DFT results

At the PBEsol level, WPN3 in Amm2 (remark: doubtful) shows a mean density of states in a window of roughly ±0.2 eV centred on EF of 0.117 states/eV per atom.
At the PBE level, Mn3CuO4 in R-3m shows a mean density of states in a window of roughly ±0.2 eV centred on EF of 0.482 states/eV per atom, a degree of spin polarisation around EF of 54.35 % and a max. atomic spin moment ms of 4.080 Bohr magnetons.
According to r2SCAN, Cu3Ni2 in C2/m (remark: doubtful) has a mean density of states in a window of roughly ±0.2 eV centred on EF of 0.708 states/eV per atom.
At the AM05 level, SnAl2BaO6 in P4/mmm (at 1.5 gigapascals) (remark: doubtful) shows a mean density of states in a window of roughly ±0.2 eV centred on EF of 0.211 states/eV per atom.
According to LDA, Pd3Fe2Mn in P4/mmm ([001], [100] shear strain component = +1.5%) has a mean density of states in a window of roughly ±0.2 eV centred on EF of 0.732 states/eV per atom, a degree of spin polarisation around EF of -55.08 %, a max. atomic spin moment ms of 3.461 Bohr magnetons, a total energy per atom referenced to zero strain of 0.996 meV atom⁻¹ and a stress in shear of 1.637 GPa.
According to PBEsol, InMnO3 in P63/mmc (spins ferromagnetic) has a mean density of states in a window of roughly ±0.2 eV centred on EF of 0.164 states/eV per atom, a degree of spin polarisation around EF of -13.57 % and a max. atomic spin moment ms of 2.981 Bohr magnetons. As measured, InMnO3 (P63cm) has an ordered moment of 3.25 μB (for Mn, at 1.5 K, by neutron diffraction, on a powder).
According to BLYP, Ga2PSb in P3m1 (+2% biaxial strain in (0001), no Poisson relaxation) has a mean density of states in a window of roughly ±0.2 eV centred on EF of 0.079 states/eV per atom, a total energy per atom referenced to zero strain of 7.538 meV atom⁻¹ and a direction-averaged in-plane stress σip (positive for tension) of 2.049 GPa.
According to PBE, CoGe2 in P-3m1 has a mean density of states in a window of roughly ±0.2 eV centred on EF of 0.701 states/eV per atom, a degree of spin polarisation around EF of -15.70 % and a max. atomic spin moment ms of 0.325 Bohr magnetons.
At the PBEsol level, V3Mn3Sn2 in P-6m2 (-0.8% biaxial strain in the (0001) plane) shows a mean density of states in a window of roughly ±0.2 eV centred on EF of 0.883 states/eV per atom, a degree of spin polarisation around EF of 6.75 %, a max. atomic spin moment ms of 1.594 Bohr magnetons, a total energy per atom referenced to zero strain of 1.220 meV atom⁻¹ and a direction-averaged in-plane stress σip (positive for tension) of -2.125 GPa.
According to PBE+D3(BJ), BiTaC2 in P3m1 (on the lattice of BiVC2) has a mean density of states in a window of roughly ±0.2 eV centred on EF of 0.359 states/eV per atom.
At the LDA level, CoCu in P2/m shows a mean density of states in a window of roughly ±0.2 eV centred on EF of 1.010 states/eV per atom, a degree of spin polarisation around EF of -63.97 % and a max. atomic spin moment ms of 1.576 Bohr magnetons.
According to PBE, SnPb3 in P-4m2 has a mean density of states in a window of roughly ±0.2 eV centred on EF of 0.274 states/eV per atom.